1. ordered Zr₀.₂₅Ti₀.₇₅Si₂ (space group Amm2), As replacing Si (As(Si)) (next to 2 Si, 4 Ti and 2 Zr), 1 in 24: PET-OMat-S (machine-learned potential) substitutional energy 0.3 eV
2. BeZnO2 (space group I-42d): PET-MAD-S 1.6 (machine-learned potential) volume per atom 9 Å³ per atom
3. WTaTe₄ (space group P6̄m2), Fe replacing Ta (Fe(Ta)), 1 in 4: LDA (remark: doubtful: it includes the strain energy of another functional's geometry) substitutional energy 0.7 eV
4. GeSi3 (space group Cm): PET-OMat-S (machine-learned potential) GH 57.03 GPa, Young's modulus E in the Hill approximation 138.1 GPa, Hill-averaged Poisson ratio 0.211, aggregate compressional wave velocity VP 7.109 km s⁻¹, transverse elastic wave velocity in the polycrystal 4.302 km s⁻¹, Debye temperature from elastic wave velocities 512.0 K
5. rhombohedral moly disulfide, two-dimensional crystal, 1 layer: r2SCAN VBM depth below vacuum 6.1 eV; vs expt.: MoS2 (2H monolayer, P63/mmc): ionisation energy = 6.02 eV (monolayer, UPS)
6. MgVF₅ (space group C2/c): r2SCAN ΔHf -3.5 eV/atom
7. WMo₂Se₆ (space group Cm), two-dimensional crystal, 1 layer: LDA E_vac − E_CBM 4.0 eV
8. hcp elemental rhodium (space group P6₃/mmc), (112̄0) surface, 9.5 Å film: PBE average nearest-neighbour interatomic distance 2.638 Å, slab thickness between the outermost nuclei 7.944 Å, smallest interatomic separation 2.621 Å